DFT results

| crystal | symmetry | system | functional | remark | result | lab value |
|---|---|---|---|---|---|---|
| L12 CrPt3 | Pm-3m | +3% biaxial strain in the (110) plane | DFT (PBEsol) | - | V/N 15.0 Å³ per atom | unstrained CrPt3 (Pm-3m): volume 14.52 Å³/atom (diffraction) |
| NiPbH6 | R-3m | -1.2% biaxial strain in the (10-10) plane | PBEsol+DMFT | - | calculated band gap E$_{g}$ 2.16 eV | - |
| MgTiN2 | Pnma | - | r2SCAN meta-GGA | - | V/N 11.4 Å³ per atom | - |
| NiGe2 | Cmce | -2% biaxial strain in the (010) plane | r2SCAN meta-GGA | - | DOS near E$_{F}$ (about ±0.4 eV) 0.342 states/eV per atom; ⟨σ$_{∥}$⟩ (tension positive) -4.911 GPa | - |
| In4GeTe3 | I4/mmm | - | r2SCAN meta-GGA | - | V/N 28.4 Å³ per atom | - |
| Ge$_{2}$Pt$_{2}$Zn | P-3m1 | pressure: 6 GPa | DFT (PBEsol) | - | V/N 16.0 Å³ per atom | - |
| MgSe$_{8}$W$_{5}$ | F-43m | - | PET-OMat-S (machine-learned potential) | without LO-TO splitting | top zone-centre optical mode 353 cm-1 | - |
| ScMnPt2 | P4/mmm | -3.6% biaxial strain in the (001) plane | PBEsol+DMFT | - | maximum PM-phase persistent d-shell moment 3.521 μB; largest unscreened (instantaneous) d-shell local moment 3.674 μB | - |